DFT results

formula, space group, case, functional, remark, phonon-limited resistivity at 300 K [μΩ cm], experiment
Ti₂InC, P6₃/mmc, +3.6% (10-10) biaxial strain, r²SCAN, -, 15.1, "unstrained Ti2InC (P63/mmc): resistivity 20 μΩ cm (polycrystal, 295 K)"
Hf₃TiC₂N₂, Pmm2, same cell size and shape as Hf₃ZrC₂N₂, r²SCAN, -, 18.7, -
WNi3Cu2, P4/mmm, on the lattice of WNi3Zn2, GGA-PBEsol, -, 14.8, -
VTiRh₆, P4/mmm, -, r²SCAN, -, 10.3, -
Ag5In, P-6m2, -, GGA-PBEsol, -, 4.4, -
Ti2Nb2CN3, Imm2, -, r²SCAN, -, 32.0, -
Ga₂Al, C2/m, -, GGA-PBEsol, -, 7.3, -
Sc3Ru2Cu, P4/mmm, -, GGA-PBEsol, -, 9.7, -
YZrN₂, P4/mmm, -, r²SCAN, -, 18.8, -
LaGa4, I4/mmm, -, r²SCAN, -, 25.3, -
PdCu₃, I4/mmm, -, r²SCAN, -, 2.2, -
Mo₂BGe, P6₃/mmc, -, GGA-PBEsol, -, 30.2, -
HfVN2, P-6, -, GGA-PBEsol, -, 47.4, -
Mo3AsP2, P-6m2, on the lattice of Ta3AsP2, r²SCAN, -, 19.3, -
Ta₄W₃Al, Pmmm, -, GGA-PBEsol, -, 18.2, -
IrRh₂Ga₃, P4/mmm, -, GGA-PBEsol, -, 13.6, -
HfNi₆Al, P4/mmm, same cell size and shape as HfNi₆Sn, GGA-PBEsol, -, 23.8, -
TaWRu, Amm2, -, GGA-PBEsol, -, 56.3, -
PtAl₄Ge, P4/mmm, -, r²SCAN, -, 23.4, -
Ti2C, Fd-3m, -, r²SCAN, -, 27.7, -
Ru2PtCuAl2, C2, -, GGA-PBEsol, -, 30.1, -
Ta₄WMoAg₂, Amm2, -, r²SCAN, -, 51.1, -
Hf₂RuAl₃, R-3m, -, GGA-PBEsol, -, 47.7, -
VMoSi4, C2/m, -, GGA-PBEsol, -, 16.6, -
Ta₃VC₂, Pm, -, r²SCAN, -, 20.2, -
TiZrW2N4, Amm2, on the lattice of TiNbW2N4, r²SCAN, doubtful, 32.7, -
Sc3Ir2Cu, Cmmm, -, GGA-PBEsol, -, 12.8, -
ZrPtPdZn, I-4m2, -, GGA-PBEsol, doubtful, 47.5, -
Zr₃C₂N, I4/mmm, -, r²SCAN, -, 15.6, -
TaW₂N₃, Cm, -, GGA-PBEsol, -, 29.5, -
VWP2, Imm2, -, r²SCAN, -, 22.0, -
TiRuRhMg, F-43m, -, r²SCAN, -, 11.3, -